First-principles data

crystal & symmetry & case & functional & remark & cell volume per atom [Å³ per atom] & experimental value \\
\hline
VNi5 & Cmmm & - & PBEsol & - & 11 & - \\
Ca2IrZnC (calcium iridium zinc carbide) & P4/mmm, #123 & under 15 GPa & PBEsol & - & 17 & - \\
L12-ordered Au3Cu & - & under biaxial strain of -2% in the (111) plane & PBEsol & - & 16 & unstrained Au3Cu (Pm-3m): volume = 17.07 Å³/atom (diffraction) \\
TaNbPd intermetallic & P4/nmm, #129 & - & MS-B86bl & - & 17 & - \\
TiZrVTe6 & Cm & +1.6% biaxial strain in the (001) plane & rVV10 & - & 29 & - \\
Cs3GeSb3 & Cm & - & r²SCAN & - & 43 & - \\
Al4ZrGeSe10 & Amm2, #38 & - & PBEsol & - & 24 & - \\
La2MnIr4As3 (lanthanum manganese iridium arsenide) & P-4m2, #115 & - & SevenNet-l3i5 (machine-learned potential) & not the ground state & 19 & - \\